| crystal | symmetry | theory | result | experimental value |
|---|---|---|---|---|
| Hf1 Si1 | #194 | DFT (LDA) | cell volume per atom 19.0 Å3/atom | Hf1 Si1 (Pnma): volume = 16.97 Å³/atom (diffraction) |
| HfCoRuSi2 | Cmme | PET-OMat-S (machine-learned potential) | lowest optical-branch frequency at the BZ center (negative for an imaginary mode) 67.62 1/cm | - |